PbGeSe₃ (R3m, no. 160) / PET-MAD-S 1.6 (machine-learned potential) (remark: doubtful: it includes the strain energy of another functional's geometry) / formation energy -0.24 eV per atom
InAl2As3 (P3m1), +1.6% uniaxial strain along [0001] / DFT-PBEsol / mean transverse strain -0.346 %
SrCaGe (Pnma) / PET-OMAD-S (machine-learned potential) / volume 29.5 Å³ per atom [expt.: volume = 30.77 Å³/atom (diffraction)]
Ca₂ZrHfO₆ (P4mm, no. 99) / DFT-PBE / lowest optical phonon at the zone centre (negative if imaginary) 40.11 cm⁻¹ / mean electronic relative permittivity 4.197 / long-wavelength refractive index (mean over directions) 2.049 / birefringence (extraordinary less ordinary index) -0.040
ordered Mg₀.₇₅Zn₀.₂₅O (Pm-3m, no. 221), -4.5% strain along [111], no Poisson relaxation / rigid-ion Morse (force field) / energy relative to the unstrained cell 19.72 meV/atom / uniaxial stress, positive in tension -15.25 GPa
B20 RuGe (P2₁3, no. 198), under uniaxial strain of -3% in the [110] direction / DFT-PBEsol / volume 13.9 Å³ per atom
LiAgCl₂ (R-3m, no. 166), under uniaxial strain of -1.6% in the [1-100] direction / SevenNet-l3i5 (machine-learned potential) / energy relative to the unstrained cell 0.481 meV/atom / uniaxial stress, positive in tension -0.487 GPa
Cr₂V₄O₁₁ (C2/m, no. 12) / PBE+U / net magnetic moment 0.59 μB per atom
CuGeSb2S5 (P3m1), -0.5% biaxial strain in the (0001) plane / rev-vdW-DF2 / lattice constant a 3.776 Å / lattice constant c 15.01 Å / density 4.838 g/cm³ / mean distance to the nearest neighbour 2.610 Å / shortest distance from S to its first shell of neighbours 2.495 Å / longest distance from S to its first shell of neighbours 2.875 Å
Hf3ZrO8 (Amm2), -0.8% uniaxial strain along [010] / DFT-PBEsol / mean electron effective mass 0.85 electron masses
InAlO3 (R32), -3% biaxial strain in the (0001) plane / HSE06@PBE / computed band gap 4.56 eV
θ-Ga2Cu (P4/mmm) / DFT-PBEsol / elastic Debye temperature 279.6 K
VRh₃O₆ (Cmmm, no. 65) / PBE+U / net magnetic moment 0.34 μB per atom
ZrS₃ (P2₁/m, no. 11), under biaxial strain of -2% in the (001) plane / HSE06@PBE / computed band gap 1.83 eV [expt.: unstrained ZrS3 (P21/m): band gap = 1.91 eV]
Ga₆P₅As (C222, no. 21) / WC / formation energy -0.38 eV per atom
Ir4Mn3Al (Im-3m) / DFT-PBE / density of states within about 0.2 eV of the Fermi level 0.644 states/eV per atom / spin polarisation near the Fermi level 90.61 % / largest spin moment on one atom 3.296 μB
Ce3Sn (Pm-3m), on the lattice of La3Sn / PET-OMat-S (machine-learned potential) / lowest optical phonon at the zone centre (negative if imaginary) 81.67 cm⁻¹
Eu2Nd3Ni2 (C2/c) / PBE+U / volume 29.6 Å³ per atom
PtPdCo₂Si₄ (Pm, no. 6) / MACE-MPA-0 (machine-learned potential) (remark: without LO-TO splitting) / highest zone-center phonon frequency 403 cm⁻¹
Cr₂WMoN₄ (P3m1, no. 156), (0001)-plane biaxial strain: +2.4%, cell clamped out of plane / DFT-PBEsol / computed band gap 0.00 eV
ZnFeSe₂ (P-4m2, no. 115), fixed MnFeSe₂ cell / rev-vdW-DF2 / mean distance to the nearest neighbour 2.456 Å / mean distance from the Zn site to its 8 nearest neighbours 2.481 Å
Nb₆CoCu (Pm-3, no. 200), fixed Mo₆CoCu cell / WC (remark: doubtful: the average over energy may be far from the value at the Fermi level itself, and can even change the other way) / density of states within about 0.2 eV of the Fermi level 0.896 states/eV per atom
α-quartz SiO2 (P3221) / DFT-PBE / energy relative to the P41212 structure 7.68 meV/atom
ordered AlSb₀.₂₅As₀.₇₅ (P-43m, no. 215) / GW (G0W0 from PBE) / computed smallest direct gap 1.290 eV